PBE0@PBE predicts that YAgTe2 (space group P-421m) (+1% uniaxial strain along [110]) has a calculated minimum direct band gap of 2.351 eV. Experiment gives TiSi2 (Fddd) a = 4.8, b = 8.268, c = 8.552 Å (diffraction, on the paper's own axes). Experiment gives TiSi2 (orthorhombic, Fddd) at ambient pressure a density of 3.9 g/cm³. PBEsol gives C54 TiSi2 (space group Fddd) (at 8 GPa) a lattice parameter a of 4.680 Å, a unit-cell parameter b of 8.020 Å, a lattice parameter c of 8.403 Å, a theoretical density of 4.383 g/cm³, an average nearest-neighbor distance of 2.490 Å and a shortest Si nearest-neighbour distance of 2.483 Å. GFN1-xTB (tight binding) predicts that a sheet of NbSe2 (+1% uniaxial strain in its plane, at right angles to a shortest lattice vector) (remark: without LO-TO splitting) has a highest-frequency Γ mode without LO–TO splitting of 266 cm^-1. When CuLiS (phase not stated) is measured, the optical gap is 2.0 eV (assuming indirect transition, sputtered film, optical transmission and reflection). GW (G0W0@PBE) predicts that cubic CuLiS (space group F-43m) (at 8 GPa) has a calculated band gap Eg of 1.84 eV. As measured, Si0.5Ge0.5 (diamond-type random alloy, Fd-3m) has a highest zone-centre phonon of 490 cm⁻¹ (film, 300 K, Raman scattering). GFN1-xTB (tight binding) predicts that zinc-blende Si0.5Ge0.5 (space group F-43m) (remark: without LO-TO splitting) has a highest-frequency Γ mode without LO–TO splitting of 332 cm^-1. PET-OMat-S (machine-learned potential) predicts that monoclinic ordered W0.75Mo0.25Si2 (space group C2/m) (at 10 GPa) has a cell volume per atom of 13.1 Å³/atom. PBE predicts that tetragonal InCdScC2 (space group P-4m2) has a lowest zone-center optical phonon frequency (negative if imaginary) of -48.64 cm^-1. In the lab, unstrained Cu3Se2 (P-421m) shows a volume of 17.56 Å³/atom (diffraction). PBE gives Cu3Se2 (space group Cmm2) (-1.2% biaxial strain in the (001) plane) (remark: doubtful: it relaxed to a cell whose proportions differ from the given one's by over 8%) a cell volume per atom of 17.7 Å³/atom. r2SCAN+D3(BJ) predicts that Sb4S3Te3 (space group C2/m) (+2% biaxial strain in the (001) plane) has a total energy per atom referenced to zero strain of 4.103 meV per atom and an average of the two in-plane principal stresses (tension taken as positive) of 1.082 GPa. PBEsol predicts that trigonal CrZrHfN3 (space group P3m1) (remark: not the ground state) has an E_form of -1.49 eV atom⁻¹. PET-OMat-S+D3(BJ) (machine-learned potential) gives orthorhombic MgCaSi (space group Pnma) ([001] axis strained uniaxially by +0.8%) (remark: without LO-TO splitting) a highest-frequency Γ mode without LO–TO splitting of 304 cm^-1. PBEsol gives tetragonal SnMgO2 (space group P4/nmm) a calculated minimum direct band gap of 1.765 eV. PBE+D3(BJ) predicts that AgCu2In (space group Pm) has a DOS near EF (about ±0.2 eV) of 0.325 states/eV per atom. r²SCAN predicts that Ti2AgCu (space group P4mm) (+0.75% biaxial strain in the (001) plane) has a density of states at the Fermi energy of 0.572 states/eV per atom, an average vF of 3.777 10⁵ m/s, a total energy per atom referenced to zero strain of 0.843 meV per atom and an average of the two in-plane principal stresses (tension taken as positive) of 1.108 GPa. PET-OMat-S (machine-learned potential) predicts that rhombohedral NiNa2O6 (space group R-3) (remark: doubtful: it relaxed to a cell whose proportions differ from the given one's by over 8%) has an elastic tensor component C11 of -9.15 GPa, an elastic tensor component C12 of 72.07 GPa, an elastic tensor component C13 of 32.35 GPa, an elastic tensor component C33 of 58.34 GPa and an elastic tensor component C44 of -22.70 GPa. r2SCAN+D3(BJ) gives trigonal SnVS2Se2 (space group P3m1) an E_form of -0.66 eV atom⁻¹. LAK gives MoPt2-type Pt2V (+2.4% equibiaxial strain in (100)) a DOS near EF (about ±0.2 eV) of 0.631 states/eV per atom and an average vF of 5.192 10⁵ m/s. LDA predicts that rhombohedral GaScSe2Te (space group R3m) has an E_form of -0.87 eV atom⁻¹. PBE+U gives tetragonal Ga8In8Cu3Eu4 (space group P4/mmm) a cell volume per atom of 22.6 Å³/atom. MACE-MPA-0 (machine-learned potential) gives TmAg2In (space group Fm-3m) a polycrystalline P-wave velocity of 3.387 km s⁻¹, a transverse acoustic velocity vT in polycrystalline form of 1.666 km s⁻¹ and a θD from the mean sound velocity of 202.0 K. PBE predicts that an isolated sheet of GaInSe3 has a lattice parameter a of 3.986 Å, an average nearest-neighbor distance of 2.523 Å and a thickness excluding van der Waals radii of 6.531 Å. r²SCAN predicts that tetragonal RuHfSr2O6 (space group P4/mbm) has a magnetic moment of 0.20 μB/atom. PBE gives InGaAlN3 (space group Imm2) (+1.2% biaxial strain in the (001) plane) a calculated minimum direct band gap of 1.023 eV. Experimentally, CaGa2 (P63/mmc) has a formation enthalpy of -116 kJ/mol (give or take 0.05, at 298 K, by liquid-gallium solution calorimetry). PET-MAD-S 1.6 (machine-learned potential) predicts that CaGa2 (space group I41/amd) has an E_form of -0.57 eV atom⁻¹.